First-principles data

MnCo2Sn in Fm-3m, +1.5% biaxial strain in the (111) plane / PBEsol+SOC / magnetization M: 1.26 μ_B/atom [experimental value: unstrained MnCo2Sn (Fm-3m): saturation moment per atom 1.27 μB (saturation magnetisation)]
Mn₂NiW in P4/mmm / PBEsol / magnetization M: 0.36 μ_B/atom
CrN₄NbTi₂ in Cm, spins up-up-down / r2SCAN / magnetization M: 0.11 μ_B/atom
Fe₃Ni₆PdPt₂ in Pmm2, at 5 GPa / HSE06 / magnetization M: 1.37 μ_B/atom
Co₃O₁₂SrV₄ in Im3̄, on the lattice of CaCo3V4O12 / PBEsol / magnetization M: 0.39 μ_B/atom
CrLi₂O₄Pb in I4̄2m / OFR2 / magnetization M: 0.25 μ_B/atom
Co₃MoRu₆ in P3m1 / PBEsol / magnetization M: 0.36 μ_B/atom
Fe₃Ni₂PdPt₂ in Pmmm / r2SCAN / magnetization M: 1.49 μ_B/atom
AlO₃Ti in Pnma / mTASK / magnetization M: 0.20 μ_B/atom
GdSc2ZnN in P4/mmm / r2SCAN / magnetization M: 1.49 μ_B/atom
AlCo₈Ti₃ in P3m1 / PBEsol / magnetization M: 0.28 μ_B/atom
CoLa₄N₄Pd in Cmmm / HSE03 / magnetization M: 0.19 μ_B/atom